Calculated properties

| Crystal | Space group | Method | Remark | Debye temperature [K] | experiment |
|---|---|---|---|---|---|
| cubic LiF (lithium fluoride) | Fm-3m, no. 225 | HSE06 | - | 726 | Debye temperature = 737 K (calorimetric, limit T to 0 K) |
| alpha-tin monosulfide | - | PBE0 | - | 219 | Debye temperature = 270 K (orthorhombic, 80 K) |
| tetragonal TmNi2B2C (thulium nickel borocarbide) | I4/mmm, no. 139 | HSE06+D3 | - | 467 | TmNi2B2C (phase not stated): Debye temperature = 320 K (1.5 to 400 K, calorimetric, specific heat) |
| Ca3Al2Si3O12 | Ia-3d | r²SCAN0 | - | 851 | Debye temperature = 824 K (grossular garnet, 300 K) |
| L12 trinickel aluminide | - | HSE06+D3 | - | 546 | Debye temperature = 438 K (single crystal, from elastic constants, from elastic moduli, Leibfried method) |
| B2 cesium chloride | - | B3LYP | - | 133 | Debye temperature = 175 K |
| hcp thulium | - | r²SCANh | perhaps far from converged in the k-mesh | 212 | Debye temperature = 200 K (low-temperature limit) |
| trigonal EuZn2P2 | P-3m1, no. 164 | B3LYP | - | 338 | - |
| cubic Ba4Ag3Ge20 | Pm-3n, no. 223 | B3LYP | perhaps far from converged in the k-mesh | 199 | Debye temperature = 240 K (type-I clathrate, diffraction, single-crystal XRD ADPs) |
| rhombohedral PtTe | R-3m, no. 166 | PBE0 | - | 183 | - |
| orthorhombic In4Se3 (tetraindium triselenide) | Pnnm, no. 58 | HSEsol | - | 191 | Debye temperature = 198 K (from elastic constants, ultrasonic pulse-echo) |
| α-samarium | R-3m, no. 166 | HSE06 | perhaps far from converged in the k-mesh | 184 | Debye temperature = 147 K (calorimetric) |